cubic YNiSn [F-43m] (treated as non-magnetic) was studied in r2SCAN, where its volume equals 21.8 Å³/atom. In the lab, YNiSn (Pnma) shows a volume of 20.23 Å³/atom (diffraction).

Within PBE, orthorhombic DyPt2Si [Pnma] is found to have a volume of 17.7 Å³/atom.

Within LDA, hexagonal LaPtSn [P63/mmc] is found to have a volume of 23.1 Å³/atom. As measured, LaPtSn (Pnma) has a volume of 23.63 Å³/atom (diffraction).

triclinic Li10Fe2N7 [P1] was studied in r2SCAN, where its volume equals 9.8 Å³/atom.

Within r²SCAN+rVV10, monoclinic HgMoO4 [C2/c] is found to have a volume of 13.4 Å³/atom. Experiment gives it a volume of 13.58 Å³/atom (diffraction).

orthorhombic Li2YGa [Pmma] was studied in PBE, where its volume equals 22.7 Å³/atom.

Within r²SCAN+U, monoclinic CrSbF8 [C2/m] is found to have a volume of 16.0 Å³/atom.

triclinic Si2N2H3Cl13 [P1] was studied in r²SCAN+rVV10, where its volume equals 23.4 Å³/atom.